C16H12N8PdPtS4 (C2/m): calculated and measured properties

### Volume
| source | value | notes |
|---|---|---|
| r2SCAN+rVV10 | 13.57 Å³/atom | calculated |
| lab | 14.33 Å³/atom | 298 K, diffraction |